Calculated properties

Zr₂LaCd₃ (space group P4/mmm, #123); rVV10; density of states within about 0.2 eV of the Fermi level: 1.074 states/eV per atom
HfPd6Al (space group Amm2); PET-MAD-S 1.6 (machine-learned potential); volume: 15.2 Å³ per atom
Fe5Pt4Ni (space group P4/mmm); BEEF-vdW (remark: doubtful: it includes the strain energy of another functional's geometry); formation energy: -0.15 eV per atom
C₆H₁₆O₁₄ (space group P1̄, #2), -1.5% biaxial strain in the (001) plane, other dimensions held; rVV10; hole mass (harmonic mean over directions): 1.858 m_e
AgRu₄MoNb₂ (space group P4/mmm, #123); r²SCAN; lattice constant a: 4.373 Å; density: 10.74 g/cm³; mean distance to the nearest neighbour: 2.693 Å; shortest distance from Mo to its first shell of neighbours: 2.673 Å; longest distance from Mo to its first shell of neighbours: 2.673 Å
CdAgSbS₄ (space group I4̄, #82); LDA (remark: doubtful: it relaxed to a cell whose proportions differ from the given one's by over 8%); formation energy: -0.32 eV per atom
Ga₂NiFe₄ (space group R3̄m, #166), +0.75% biaxial strain in the (0001) plane; PBEsol (remark: doubtful); energy relative to the unstrained cell: 1.721 meV/atom
LuBaTe₂Br (space group P4/mmm, #123); PBEsol; formation energy: -1.54 eV per atom
Ga₃Ti₅ (space group Cmmm, #65); r²SCAN; volume: 15.9 Å³ per atom; vs measured: Ga3Ti5 (P63/mcm): volume = 16.55 Å³/atom (diffraction)
Pd₄V₃Ta (space group Amm2, #38); r²SCAN; density: 10.68 g/cm³; mean distance to the nearest neighbour: 2.600 Å
ZrHfSr₂F₁₂ (space group C222, #21), on the lattice of Ba2HfZrF12; PBEsol; computed smallest direct gap: 6.496 eV
CoRu₃Hf₄ (space group Pmmm, #47), -1% biaxial strain in the (001) plane; PBEsol; lattice constant a: 3.155 Å; lattice constant b: 4.456 Å; lattice constant c: 9.070 Å; density: 14.01 g/cm³; mean distance to the nearest neighbour: 2.730 Å; shortest distance from Co to its first shell of neighbours: 2.729 Å
AuSmGe (space group Cmc2₁, #36); HSE06; computed band gap: 0.00 eV
delafossite copper scandium oxide (space group R3̄m, #166); PBEsol+U; elastic constant C33: 378.3 GPa; elastic constant C44: 16.44 GPa; Poisson's ratio (Hill average): 0.360; longitudinal speed of sound in a polycrystal: 6.641 km/s; transverse speed of sound in a polycrystal: 3.104 km/s; elastic Debye temperature: 447.0 K
SnLi₂MgS₄ (space group I4̄2m, #121); PBEsol; bulk modulus: 41 GPa
Mn₂RuBi₃O₉ (space group C2/m, #12); BEEF-vdW; magnetic moment: 0.61 μB per atom
Sc₂AsTe (space group P6₃/mmc, #194); rev-vdW-DF2 (remark: doubtful: it includes the strain energy of another functional's geometry); formation energy: -1.39 eV per atom
Na₂CsAsSe₄ (space group I4̄2m, #121); PBEsol; electron effective mass: 0.70 electron masses
GaBAs₂ (space group Pmc2₁, #26); HSE06; formation energy: -0.14 eV per atom
Al₅NiRu₄ (space group C2/m, #12); PBEsol; computed band gap: 0.00 eV
CrIn (space group Fd-3m); mBEEF; magnetic moment: 0.00 μB per atom
NiAl2 (space group C2/m); LDA (VWN); density of states within about 0.2 eV of the Fermi level: 0.422 states/eV per atom
Ge₃SnS₂Se₂ (space group Pmm2, #25); TASK (remark: doubtful: the gap is so narrow that the bands may be inverted); electron effective mass: 0.16 electron masses
BiSbO₄ (bismuth antimonate) (space group Cmc2₁, #36); MVS; hole mass (harmonic mean over directions): 2.046 m_e